NaNi4As12 [Im-3] by r2SCAN => volume 17.4 A^3/atom
V2Rh5Si [Pbam] by r2SCAN => volume 13.3 A^3/atom
NiGeO2 [P21] by r2SCAN+U => volume 14.9 A^3/atom
GaCrTeO6 [P42nm, #102] by r2SCAN+U => volume 10.4 A^3/atom
Hf3V2Ge3 [P63/mcm, #193] by r2SCAN => volume 16.9 A^3/atom
FeB-type HfSi [Pnma] by r2SCAN => volume 16.9 A^3/atom [measured: volume = 16.97 Å³/atom (diffraction)]
NaCuSe2 [Cccm] by r2SCAN => volume 20.5 A^3/atom
Ga4GeS4 [Pa-3, #205] by r2SCAN => volume 21.2 A^3/atom